BaSrTi2O6 [Amm2] by r2SCAN meta-GGA → computed lowest direct bandgap 2.710 eV [experiment: BaSrTi2O6 (alloy, Pm-3m): smallest direct gap 3.96 eV (film, optical transmittance)]
Hf3Nb3C4 [P3m1], at 5 GPa by GGA-PBE → N(E) within ~0.2 eV of E_F 0.491 states/eV per atom
Nb2O5 [Pmmn], +2% [001] uniaxial strain by CHGNet 0.3.0 (machine-learned potential) → average volume per atom 15 Å3/atom [experiment: unstrained Nb2O5 (C2/c): volume 11.91 Å³/atom (diffraction)]
AlGa3PAs3 [Pm] by HSE06@PBE → computed electronic band gap 1.7 eV
FePb2TaO6 [Fm-3m] by GGA-PBE (remark: not the ground state) → crystal density 9.418 g/cc, average nearest-neighbor distance 2.176 Å, a 8.077 Å, mean distance between the iron site and the 6 closest atoms 2.037 Å
TiWMo2Se6Te2 [Cm], +0.5% (100) biaxial strain by optB88-vdW → N(E) within ~0.4 eV of E_F 0.351 states/eV per atom
ordered W0.75Mo0.25S2 [P-6m2], -1.5% (0001) biaxial strain by GFN1-xTB (tight binding) → average volume per atom 17 Å3/atom
ordered NbWSe2.5Te1.5 [P3m1] by DFT-LDA → N(E) within ~0.4 eV of E_F 0.439 states/eV per atom
GaSe, freestanding sheet, in-plane strain: -0.8%, biaxial by GGA-PBEsol → ionization potential 5.9 eV
cubic perovskite SrMoO3 by PBE+SOC → N(E) within ~0.2 eV of E_F 0.378 states/eV per atom
hexagonal BN by HSE06 hybrid DFT → computed electronic band gap 4.8 eV [experiment: band gap 5.97 eV (hexagonal, bulk)]
LiPd2Pb [Fm-3m] by DFT-LDA → N(E) within ~0.2 eV of E_F 0.436 states/eV per atom, mean carrier speed at the Fermi energy 7.696 10⁵ m/s
Li6TeO6 [R-3] by DFT-LDA → average electron effective mass 0.76 mₑ
ordered In0.5Al0.5P [P-4m2] by GGA-PBE → lowest optical-branch frequency at the BZ center (negative for an imaginary mode) 101.5 cm^-1
tetradymite-type Sb2SeTe2, +2.25% (0001) biaxial strain by PBE+D3(BJ) → lowest optical-branch frequency at the BZ center (negative for an imaginary mode) 48.78 cm^-1
SnSi7 [P-43m], on the lattice of GeSi7 by DFT-LDA (remark: doubtful: the gap is so narrow that the bands may be crossed or inverted) → computed lowest direct bandgap 0.117 eV
Co2Cu [P-3m1] by r²SCAN+rVV10 → net magnetization 1.2 μ_B/atom
C54 TiSi2, +1.2% (001) biaxial strain by GGA-PBEsol → N(E) within ~0.2 eV of E_F 0.364 states/eV per atom, strain energy E_s 3.984 meV atom⁻¹, average in-plane stress (σ_xx + σ_yy)/2 (tensile > 0) 4.023 GPa
beta-SbO2 [C2/c] by PBE+D4 → average volume per atom 13 Å3/atom [experiment: volume 12.66 Å³/atom (diffraction)]
wurtzite-derived ZnSiN2 by PBE+D3(BJ) → average volume per atom 10 Å3/atom
Ag2ThN2 [P-3], at 6 GPa by r2SCAN meta-GGA → average electron effective mass 0.51 mₑ
Ti2CO2 [I-4m2], +3% uniaxial strain along [100], other dimensions held by GGA-PBEsol → strain energy E_s 6.897 meV atom⁻¹, uniaxial stress (tension positive) 5.924 GPa
IrHf2NbO8 [Cmm2] by MACE-MPA-0 (machine-learned potential) → average volume per atom 12 Å3/atom
Mg2LaNbO6 [Fm-3m] by optB88-vdW (remark: doubtful: the gap is so narrow that the bands may be inverted) → hole effective mass (harmonic mean over directions) 0.766 mₑ
NiAl2 [C2/m], -0.75% (001) biaxial strain by GGA-PBE → N(E) within ~0.2 eV of E_F 0.338 states/eV per atom
Hf2Li [I4/mmm], at the lattice parameters of Hf2Ag by DFT-LDA → lowest optical-branch frequency at the BZ center (negative for an imaginary mode) 129.2 cm^-1
In6PNAs4 [Pmm2], +1.2% (001) biaxial strain by GGA-PBE → average volume per atom 27 Å3/atom
Na2Li3F5 [I4/mmm] by GGA-PBE → computed lowest direct bandgap 6.749 eV
Mg3ZnTe4 [Cmmm] by r2SCAN meta-GGA → average volume per atom 26 Å3/atom
CdBiO2Cl, freestanding sheet by GGA-PBEsol (remark: doubtful) → average electron effective mass 2.57 mₑ
CuFeV2O7 [C2], +2.4% biaxial strain in the (010) plane, other dimensions held by SevenNet-l3i5 (machine-learned potential) → strain energy E_s 9.910 meV atom⁻¹, average in-plane stress (σ_xx + σ_yy)/2 (tensile > 0) 5.088 GPa
ZrSi5C6 [P3m1] by GFN1-xTB (tight binding) → computed lowest direct bandgap 1.089 eV